With DFT (PBEsol), we obtain for Li2MnFeO4 (P2, monoclinic) (under biaxial strain of -1.5% in the (001) plane, other dimensions fixed) a largest atomic spin magnetic moment of 3.653 μB.

Calculations on CoB2Si12 (Imma, orthorhombic) with DFT (PBE) yield a largest atomic spin magnetic moment of 0.000 μB.

Calculations on Li4TlCrO4 (Fmm2, orthorhombic) with PBE+U yield a largest atomic spin magnetic moment of 2.920 μB.

Calculations on MgCr2F10 (C2, monoclinic) with r2SCAN meta-GGA yield a largest atomic spin magnetic moment of 1.960 μB.

Calculations on theophrastite (H2NiO2) (pressurized to 0.5 GPa) with LDA+U yield a largest atomic spin magnetic moment of 1.768 μB. In the lab, H2NiO2 (beta, brucite type, P-3m1) at ambient pressure shows an ordered moment of 2 μB (powder, for Ni, neutron diffraction).

Calculations on Fe3S4 (F-43m, cubic) with DFT (PBEsol) yield a largest atomic spin magnetic moment of 1.264 μB. Experimentally, Fe3S4 (Fd-3m) has an ordered moment of 3.25 μB (for Fe, 10 K, neutron powder diffraction).

Calculations on VMn2AlO6 (R3) with r2SCAN meta-GGA (remark: not the ground state) yield a largest atomic spin magnetic moment of 3.827 μB.

Calculations on MnGe (P2_13, cubic) with DFT-LDA yield a largest atomic spin magnetic moment of 2.342 μB. In the lab, it shows an ordered moment of 1.81 μB (for Mn, in a model of a helix of constant moment, at 1.8 K, by neutron diffraction, on a powder).

With r2SCAN0, we obtain for VCl2 (C2/m, monoclinic) a largest atomic spin magnetic moment of 2.509 μB.

With DFT (PBEsol), we obtain for CaRuO2S (P4/mmm, tetragonal) (remark: doubtful) a largest atomic spin magnetic moment of 0.012 μB.

Calculations on LiFeP2O7 (P2_1, monoclinic) (-1% uniaxial strain parallel to [001]) with DFT (PBE) (remark: not the ground state) yield a largest atomic spin magnetic moment of 4.079 μB, a strain-induced change in total energy of 0.429 meV/atom and a stress along the uniaxial loading direction (positive for tension) of -0.981 GPa. In the lab, unstrained LiFeP2O7 (P21) shows an ordered moment of 4.6 μB (for Fe, at 1.5 K).

With vdW-DF, we obtain for CrMnP2S6 (C2, monoclinic) (+1.5% isotropic strain within the (001) plane) a largest atomic spin magnetic moment of 4.313 μB, a strain-induced change in total energy of 3.664 meV/atom and a mean in-plane normal stress in the tension-positive convention of 1.702 GPa.

Calculations on Ni with DFT (PBEsol) yield a largest atomic spin magnetic moment of 0.701 μB, a transverse acoustic velocity vT in polycrystalline form of 3.421 km s⁻¹ and a Debye characteristic temperature from elastic data of 520.7 K. When Ni (Fm-3m) is measured, the ordered moment is 0.62 μB (for Ni, neutron scattering), the transverse speed of sound is 2990 m/s (polycrystal, unmagnetized) and the Debye temperature is 450 K (calorimetric, low-temperature limit).

Calculations on Rb2Co2As2O7 (Imm2, orthorhombic) with r2SCAN meta-GGA yield a largest atomic spin magnetic moment of 2.870 μB.

With HSE06 hybrid DFT, we obtain for Sr2RuNbO6 (P4/mmm, tetragonal) a largest atomic spin magnetic moment of 0.854 μB.

With DFT (PBEsol), we obtain for sidorenkite (Na3MnCPO7) (+1.6% uniaxial strain parallel to [010]) a largest atomic spin magnetic moment of 4.377 μB, a strain-induced change in total energy of 0.659 meV/atom and a stress along the uniaxial loading direction (positive for tension) of 1.249 GPa.

With HSE06 hybrid DFT, we obtain for a sheet of FeBr2 (isotropic in-plane strain of +4%) a largest atomic spin magnetic moment of 3.634 μB.

With DFT (PBEsol), we obtain for Ti5VO10 (Amm2, orthorhombic) (remark: doubtful) a largest atomic spin magnetic moment of 1.526 μB.

With PBE0, we obtain for MgMnTe2 (P3m1, trigonal) (remark: not the ground state) a largest atomic spin magnetic moment of 4.492 μB.

Calculations on Mn4SeTe3 (P4mm, tetragonal) (-1% isotropic strain within the (001) plane) with DFT-LDA yield a largest atomic spin magnetic moment of 3.331 μB.

With DFT (PBE), we obtain for MnCoAs (P4/nmm) a largest atomic spin magnetic moment of 2.714 μB.

Calculations on SrFePO5 (C2, monoclinic) with r2SCAN meta-GGA yield a largest atomic spin magnetic moment of 3.910 μB.

With AM05, we obtain for NaNiO2 (P2_1/c, monoclinic) (under biaxial strain of +3% in the (001) plane, other dimensions fixed) a largest atomic spin magnetic moment of 0.701 μB. Experiment gives unstrained NaNiO2 (monoclinic Jahn-Teller distorted layered structure, C2/m) an ordered moment of 1 μB (powder, for Ni, neutron diffraction).

Calculations on YNiFeO4 (P-1, triclinic) with r2SCAN meta-GGA yield a largest atomic spin magnetic moment of 4.010 μB.